Calculated properties

At the vdW-DF2 level, a sheet of TaS2 (tantalum disulfide) (space group R-3m) (3-layer) shows a D(E) averaged from about 0.2 eV below to about 0.2 eV above EF of 0.654 states/eV per atom.
According to PW91, a (001)-oriented RuNiSi2 surface (space group P21) (13.7-Å-thick slab) has a workfunction of 4.5 eV.
According to DFT-PBEsol, the (100) surface of NaBiSSe (space group Pmn21) (8.4 Å film) has an ionisation energy of 4.5 eV.
At the PET-OMAD-S (machine-learned potential) level, Nb2WCN2 (space group P3m1) shows a heat of formation of -0.9 eV/atom.
At the DFT-PBE level, NaCl-type barium oxide shows a calculated energy band gap of 2.0 eV. Experiment gives it a band gap of 3.9 eV.
According to DFT (r2SCAN), a neutral N monovacancy in Ti2CN (space group P4/mmm) (32-atom host supercell, chemical potentials taken from the elemental phases) (remark: doubtful: it includes the strain energy of another functional's geometry) has a defect formation enthalpy ΔHf of 3.2 eV.
According to DFT-PBE, Al-site Zn in 2H delafossite AuAlO2 (substitution level 1/8) has a unit cell dimension a of 2.965 angstrom, a ⟨d⟩ from the doped site to its 6 NNs of 2.068 angstrom and a ΔV/V (per-atom volumes) of 0.984 %.
At the DFT-PBE level, a (100)-oriented WRuO4 surface (space group Cmmm) (6.8-Å-thick slab) shows an E_surf of 1.1 J m⁻².
At the DFT-PBEsol level, a (11-20)-oriented Ga2AlAs2Sb surface (space group P3m1) (6.3-Å-thick slab) (remark: doubtful: it includes the strain energy of another functional's geometry) shows an E_surf of 0.7 J m⁻².
At the DFT-PBEsol level, YScTaNbO8 (space group P2) (remark: doubtful: the cell and its end members may not have kept one structure) shows a ΔE_mix vs. P2 YScNb2O8 and P2 YScTa2O8 of -0.396 meV per atom.
According to DFT-PBEsol, the (11-20) surface of CdZn4Se5 (space group R3m) (6.1 Å film) has an E_surf of 0.4 J m⁻².
At the PBEsol+D3 level, a neutral Al-on-Sb antisite defect (next to 1 Al and 3 Ga) in Ga2AlPSb2 (space group P3m1) (24-atom host supercell, chemical potentials taken from the elemental phases) (remark: doubtful: it includes the strain energy of another functional's geometry) shows a defect formation enthalpy ΔHf of 1.8 eV.
According to PET-OMat-S (machine-learned potential), a neutral Pt monovacancy (4-fold site) in Sc2Pt3Si2 (space group Pbam) (28-atom host supercell, chemical potentials taken from the elemental phases) has a defect formation enthalpy ΔHf of 2.7 eV.
According to PET-OMat-S (machine-learned potential), Nb-site Ti in NbW2CrP2 (space group P4mm) (substitution level 1/4) has a substitution energy of -0.4 eV.
According to r2SCAN+D3(BJ)-ATM, a neutral In-on-Al antisite in AlIn3P4 (space group P-43m) (32-atom cell, from the pure elements) has a defect formation enthalpy ΔHf of 0.7 eV.
According to DFT-PBEsol, chalcopyrite MgSiAs2 (space group I-42d) has an elastic modulus C44 of 40.99 GPa, an isotropic Poisson ratio (VRH) of 0.311, a polycrystalline longitudinal elastic wave velocity vl of 5.241 km s⁻¹, an isotropic aggregate VS of 2.744 km s⁻¹ and a θD from elastic constants of 319.5 K.
At the PBE+D3(BJ) level, a sheet of BiTeI (bismuth telluroiodide) (space group P3m1) (1-layer slab) (remark: doubtful) shows a conduction band minimum below the vacuum level of 3.9 eV.
At the DFT (r2SCAN) level, Ca3CdC4O12 (space group P-1) shows an electron band mass of 1.00 mₑ.
According to DFT (LDA), a (101)-oriented MnFe surface (space group P4/mmm) (11.9-Å-thick slab) (remark: doubtful) has a workfunction of 5.4 eV.
At the r2SCAN+rVV10 level, Cu4MnCdSn2S8 (space group Amm2) shows a volume per atom of 20 A^3/atom.
According to HSE06@PBE, Ta-site Nb in trirutile magnesium tantalate (substitution level 1/8) has a calculated largest energy gap near the Fermi level of 4.542 eV and a calculated occupied-unoccupied gap of 4.542 eV. As measured, undoped MgTa2O6 (P42/mnm) has a band gap of 4.28 eV (absorption edge in optical transmission).
At the PBEsol+D3(BJ) level, a neutral Na monovacancy (next to 4 Bi and 4 Na) in Na3Bi (sodium bismuthide) (space group Fm-3m) (supercell size: 32 atoms) (remark: doubtful) shows a cell spin magnetic moment of 0.002 μ_B and a maximum local spin moment of 0.000 μ_B.
According to PBEsol+D3(BJ), P substituting for O in ZnO (space group P42/mnm) (1 in 16) has a cell spin magnetic moment of 1 μ_B and a maximum local spin moment of 0.229 μ_B.
At the DFT (LDA) level, a sheet of α-SnO (space group P4/nmm) (2 layers) shows a calculated energy band gap of 1.1 eV. Experimentally, SnO (P4/nmm) has an optical gap of 4.2 eV (nanostructure, 1 layer, electron energy-loss onset).
According to PBE+D3, the (100) surface of CaCdF4 (space group Pmmn) (5.8 Å film) (remark: doubtful: it includes the strain energy of another functional's geometry) has an E_surf of 0.7 J m⁻².
According to DFT (r2SCAN), 3C-silicon carbide (space group F-43m) has a unit cell dimension a of 4.355 angstrom. Experimentally, SiC (F-43m) has a = 4.36 Å (3C, 298 K).
At the SevenNet-l3i5 (machine-learned potential) level, ordered Mg0.5Zn0.5F2 (space group Cmmm) shows a heat of formation of -3.0 eV/atom.
According to DFT-PBE, a neutral Cl monovacancy in RbO3Cl (space group R3m) (35-atom host supercell, chemical potentials taken from the elemental phases) has a defect formation enthalpy ΔHf of 1.3 eV.
At the DFT-PBEsol level, baddeleyite-type titanium dioxide (space group P21/c) shows a volume per atom of 10 A^3/atom. Measurements on it find a volume of 8.68 Å³/atom (diffraction).
At the DFT-PBEsol level, Cs2SnBr3Cl3 (space group Fmm2) shows a mass per unit volume of 4.075 g/cm3, an average nearest-neighbor distance ⟨dNN⟩ of 2.793 angstrom, a unit cell dimension a of 10.49 angstrom, a lattice parameter b of 10.69 angstrom, a c lattice constant of 10.63 angstrom and an average distance between each Cl atom and its closest neighbour of 2.461 angstrom.
According to DFT-PBEsol, CdZnSnO4 (space group Pmma) has a volume per atom of 13 A^3/atom.
At the DFT-PBE level, the (001) surface of CuS2 (space group Pa-3) (5.8 Å film) shows a workfunction of 5.3 eV.